Formula; Symmetry; System; Theory; Remark; Result; lab value
lanthanum aluminum oxide LaAlO3; P-6m2; -; DFT-LDA; -; volume 16.1 Å³/atom; LaAlO3 (Pm-3m): volume = 11.08 Å³/atom (diffraction)
magnesium zinc aluminum oxide MgZnAl4O8; F-43m; -; PET-OMAD-S (machine-learned potential); -; "shear modulus (Hill average) 103.4 GPa; Young's modulus (Hill average) 262.6 GPa; highest zone-centre vibration of the computed cell 741.5 cm⁻¹; energy of mixing from MgAl2O4 and ZnAl2O4 in the Fd-3m structure -1.818 meV/atom; Poisson's ratio (Hill average) 0.270; longitudinal speed of sound in a polycrystal 8.984 km/s"; -
cubic BP; -; (001) plane strained biaxially by -1.2%; r2SCAN meta-GGA; -; hole mass (harmonic mean over directions) 0.256 m_e; -
Ba2NCl; R-3m; -; DFT (PBEsol); -; "elastic constant C33 82.51 GPa; elastic constant C44 23.79 GPa; Poisson's ratio (Hill average) 0.306; longitudinal speed of sound in a polycrystal 3.836 km/s; transverse speed of sound in a polycrystal 2.030 km/s; elastic Debye temperature 225.3 K"; -
D022 Ni3Nb; -; -; PET-OMAD-S (machine-learned potential); -; bulk modulus 211 GPa; -
LiBO2; I-42d; +1.5% biaxial strain in the (001) plane; DFT (PBEsol); -; volume 7.3 Å³/atom; unstrained LiBO2 (P21/c): volume = 9.26 Å³/atom (diffraction)
hexagonal close-packed Ti; -; under 12 GPa pressure; DFT (PBEsol); -; phonon-limited resistivity at 300 K 44.7 μΩ cm; Ti (P63/mmc) at ambient pressure: resistivity = 39 μΩ cm (polycrystal, 273 K, handbook value)
Ni-Rh-Al compound NiRhAl2; P4/mmm; using the TiRhAl2 cell parameters; DFT (PBEsol); -; net magnetic moment 0.00 μB/atom; -
half-Heusler NiHfSi; -; under 8 GPa pressure; DFT (PBEsol); -; "lowest optical phonon at the zone centre (negative if imaginary) 263.3 cm⁻¹; mean lattice thermal conductivity at 300 K 43.10 W/(m K); mean lattice thermal conductivity at 300 K with a single isotope of each element 43.88 W/(m K)"; -
w-BN; P63mc; (10-10) plane strained biaxially by +2%; revPBE+D3(BJ); -; "energy relative to the unstrained cell 14.56 meV/atom; mean in-plane stress, positive in tension 19.27 GPa"; -
α-MoB2; P6/mmm; -; PET-OMAD-S (machine-learned potential); -; volume 8.6 Å³/atom; volume = 8.27 Å³/atom (diffraction)
cesium potassium hydride Cs3KH4; Pm-3m; -; DFT (PBEsol); doubtful: the cell and its end members may not have kept one structure; energy of mixing from KH and CsH in the Fm-3m structure 24.69 meV/atom; -
AlB2-type ZrB2; -; under 10 GPa pressure; PET-OMAD-S (machine-learned potential); -; volume 9.7 Å³/atom; ZrB2 (P6/mmm) at ambient pressure: volume = 10.18 Å³/atom (diffraction)
B2 OsSi; -; -; revPBE; -; mean Fermi velocity 8.535 10⁵ m/s; -
orthorhombic SiS2; Ibam; +2.4% biaxial strain in the (100) plane; MACE-MPA-0+D3(BJ) (machine-learned potential); -; "energy relative to the unstrained cell 6.283 meV/atom; mean in-plane stress, positive in tension 1.671 GPa"; -
strontium mercury oxide SrHgO2; R-3m; -; DFT (PBEsol); -; "density 6.686 g/cm³; mean distance to the nearest neighbour 2.096 Å; lattice constant a 3.817 Å; lattice constant c 18.91 Å; mean distance from the Sr site to its 6 nearest neighbours 2.505 Å"; -